Calculated properties

compound, symmetry, theory, remark, result, experiment
Al3Pd2Ce, "P6/mmm, #191", r²SCAN, -, maximum local moment m_max 0.86 μB; μ_0M 0.00 T; modulus of the electron spin polarization P(E_F) 0.0 %; energy by which FM order is favored over the best competing order -6 meV per magnetic atom, "ordered moment 0.38 μB (for Ce, neutron diffraction)"
Ni4TeO8, "P-1, #2", r2SCAN+U, the magnetic order is undecided, maximum local moment m_max 1.69 μB; μ_0M 0.16 T; energy by which FM order is favored over the best competing order -39 meV per magnetic atom, -
CrCdF4, "P2_1/c, #14", r2SCAN+U, the magnetic order is undecided, maximum local moment m_max 3.10 μB; μ_0M 0.55 T; energy by which FM order is favored over the best competing order 1 meV per magnetic atom, -
MnNiF4, "Cmmm, #65", HSE06, -, maximum local moment m_max 4.27 μB; μ_0M 0.48 T, -